DFT results

Compound & Symmetry & System & Method & Remark & Result & lab value \\
\hline
Hf2VNbN4 & P3m1 & - & MACE-MPA-0 (machine-learned potential) & - & elastic constant C$_{44}$ 123.1 GPa; Voigt-Reuss-Hill Poisson ratio ν$_{VRH}$ 0.267; longitudinal sound velocity v$_{l}$ (polycrystalline) 6.464 km s⁻¹; v$_{t}$ (polycrystal) 3.647 km s⁻¹; Debye temperature (elastic) 547.1 K & - \\
LiScPtSn & F-43m & - & PBEsol & - & elastic constant C$_{44}$ 94.48 GPa; Voigt-Reuss-Hill Poisson ratio ν$_{VRH}$ 0.270; longitudinal sound velocity v$_{l}$ (polycrystalline) 4.718 km s⁻¹; v$_{t}$ (polycrystal) 2.650 km s⁻¹; Debye temperature (elastic) 343.3 K & - \\
ZrZn$_{3}$ & Pm-3m & - & r2SCAN & - & cell volume per atom 16.4 A^3/atom & - \\
tetragonal LaVO$_{4}$ & I4$_{1}$/amd & - & PET-OMAD-S+D3(BJ) (machine-learned potential) & - & cell volume per atom 15.0 A^3/atom & LaVO4 (P21/c): volume = 13.90 Å³/atom (293 K, diffraction) \\
Pt$_{2}$SSe$_{3}$ & Cm & at 2 gigapascals & rSCAN & - & DOS within ~0.2 eV of E$_{F}$ 0.164 states/eV per atom & - \\
Cd$_{4}$BiTeSBr & I-4m2 & - & rev-vdW-DF2 & - & DOS within ~0.2 eV of E$_{F}$ 0.367 states/eV per atom & - \\
TiTaGe & I4/mmm & - & PBEsol & - & formation energy per atom -0.52 eV/atom & - \\
HgInNO & Pmc21 & - & r2SCAN & doubtful & lattice parameter b 6.093 Å & - \\
SnSi$_{2}$Ge$_{3}$ & P3m1 & (0001) biaxial strain, ε = -1.5% & AM05 & - & cell volume per atom 23.4 A^3/atom & - \\
WGe$_{2}$ & I4/mmm & - & LDA & without LO-TO splitting & highest Γ-point phonon frequency 275 cm⁻¹ & - \\
In$_{2}$SbP & Cm & - & r2SCAN & - & cell volume per atom 30.2 A^3/atom & - \\
ilmenite NaNbO$_{3}$ & - & (0001) biaxial strain, ε = +2% & vdW-DF2 & - & strain-induced change in total energy 8.087 meV atom⁻¹; average in-plane stress (tensile positive) 4.849 GPa & - \\
Ge$_{4}$S$_{7}$Te & Pm & - & HSE06+D3(BJ) & - & cell volume per atom 19.9 A^3/atom & - \\
PbGe$_{3}$O$_{8}$ & P2/m & - & PBEsol & - & v$_{t}$ (polycrystal) 3.650 km s⁻¹; Debye temperature (elastic) 552.8 K & - \\
Cs$_{2}$CuAuCl$_{6}$ & I4/mmm & - & PBEsol & - & cell volume per atom 27.0 A^3/atom & - \\
CsRbNaAlH6 & F-43m & -0.5% biaxial strain in the (001) plane & HLE16 & - & average ε$_{∞}$ 2.905; directionally averaged long-wavelength refractive index 1.704; optical anisotropy Δn (n$_{e}$ − n$_{o}$) 0.002 & - \\